Computed values

Li2ThBi2 [P-3m1], at 2 GPa
functional: HSE12+SOC
remark: doubtful: the gap is so narrow that the bands may be crossed or inverted
computed smallest direct gap: 0.731 eV

C20H10N2 [P-1], at 6 GPa
functional: HSE06+D3(BJ)
computed smallest direct gap: 1.097 eV
hole mass (harmonic mean over directions): 1.842 m_e

KAg3HgC6N6 [P312]
functional: PBEsol
remark: doubtful: it relaxed to a cell whose proportions differ from the given one's by over 8%
computed smallest direct gap: 2.100 eV

SrLa2SnO6 [R3], -1% biaxial strain in the (0001) plane
functional: HSE06
computed smallest direct gap: 5.554 eV
energy relative to the unstrained cell: 2.544 meV/atom
mean in-plane stress, positive in tension: -2.639 GPa

Ba3Y4O9 [R3], +2.4% biaxial strain in the (0001) plane
functional: r²SCAN
computed smallest direct gap: 3.845 eV
experimental value: unstrained Ba3Y4O9 (R3): band gap 5.59 eV (powder, diffuse reflectance)

Lu2Si2O7 [C2/m], at 1.5 GPa
functional: WC
computed smallest direct gap: 4.689 eV
experimental value: Lu2Si2O7 (C2/m) at ambient pressure: optical gap 7.15 eV (10 K, exciton peak in synchrotron VUV luminescence excitation)

Rb3ReO4 [Imm2]
functional: r2SCAN0
computed smallest direct gap: 4.209 eV
median energy of the optical transitions: 10.16 eV

MgCd2Zn3S6 [P3m1], -1% biaxial strain in the (11-20) plane
functional: evGW@r2SCAN
computed smallest direct gap: 3.082 eV

As2TeSeBr2 [Pm]
functional: r2SCAN+rVV10
computed smallest direct gap: 1.069 eV

Ca2Si3O8 [C2/m]
functional: HSE06
computed smallest direct gap: 6.649 eV
median energy of the optical transitions: 14.90 eV

InAl3P4 [Amm2], -1% biaxial strain in the (100) plane
functional: HSE06
computed smallest direct gap: 2.252 eV

Ag2CdSiSe2Te2 [Fmm2], +2% biaxial strain in the (001) plane
functional: HSE06
computed smallest direct gap: 0.979 eV
energy relative to the unstrained cell: 3.067 meV/atom
mean in-plane stress, positive in tension: 0.939 GPa

SiSn [F-43m], +1.5% biaxial strain in the (111) plane
functional: evGW0@r2SCAN
computed smallest direct gap: 1.104 eV

RbYbSe2 [R-3m], +0.5% biaxial strain in the (0001) plane
functional: CAM-B3LYP
remark: 4f levels left out
computed smallest direct gap: 6.328 eV

scheelite scandium vanadate, -0.5% biaxial strain in the (001) plane
functional: HSE06
computed smallest direct gap: 4.097 eV
energy relative to the unstrained cell: 0.654 meV/atom
mean in-plane stress, positive in tension: -1.782 GPa
experimental value: unstrained ScVO4 (I41/amd): optical gap 3.49 eV (77 K, lowest band of the luminescence excitation spectrum)

ordered Sc0.25Al0.75N [R3m]
functional: HSE06
computed smallest direct gap: 4.462 eV

SnHg2Zn2S5 [C222_1]
functional: HSE06
computed smallest direct gap: 1.446 eV

SrGaTaO5 [C2/c]
functional: B1WC
computed smallest direct gap: 5.051 eV

GeSn2Zn3O6 [P4mm]
functional: HSE06
computed smallest direct gap: 2.695 eV

K2ZrTiO6 [Cm], +1.6% uniaxial strain along [100], other dimensions held
functional: HSE06
computed smallest direct gap: 4.034 eV
energy relative to the unstrained cell: 1.635 meV/atom
uniaxial stress, positive in tension: 2.434 GPa

Pb4Cd2Te5Se [C2/m], -3% biaxial strain in the (001) plane, other dimensions held
functional: r²SCAN
remark: doubtful: the gap is so narrow that the bands may be crossed or inverted
computed smallest direct gap: 0.422 eV

ScYSe3 [P21/m], on the lattice of ScBiSe3
functional: LDA
computed smallest direct gap: 0.993 eV

rhombohedral sulfur, at 4 GPa
functional: DSH
computed smallest direct gap: 3.159 eV

Fr3HF2 [P-3m1]
functional: r²SCAN
computed smallest direct gap: 3.405 eV

AsGa3N4 [Pmm2]
functional: LAK
remark: doubtful: the gap is so narrow that the bands may be crossed or inverted
computed smallest direct gap: 0.847 eV

R-niobium pentoxide, +2.4% uniaxial strain along [001], other dimensions held
functional: GLLB-SC
computed smallest direct gap: 5.376 eV
experimental value: unstrained Nb2O5 (orthorhombic, Pbam): band gap 3.5 eV

Cd6S5Te [R3]
functional: HLE17
computed smallest direct gap: 1.860 eV

Pb3Cl2Br4 [P-3m1]
functional: rev-vdW-DF2
remark: doubtful: it relaxed to a cell whose proportions differ from the given one's by over 8%
computed smallest direct gap: 2.604 eV

chalcopyrite magnesium silicon arsenide, +1.5% shear strain between [100] and [001]
functional: CAM-B3LYP
computed smallest direct gap: 4.459 eV
median energy of the optical transitions: 7.666 eV
experimental value: unstrained MgSiAs2 (I-42d): optical gap 1.83 eV (at an unstated temperature)

C12H8N2O4 [P-1]
functional: HSE06+D3(BJ)
computed smallest direct gap: 3.576 eV

BaCu2O2 [I41/amd], +3% biaxial strain in the (110) plane
functional: HSEsol
computed smallest direct gap: 2.820 eV

BaSr2MgTe4 [P2/m]
functional: WC
computed smallest direct gap: 1.405 eV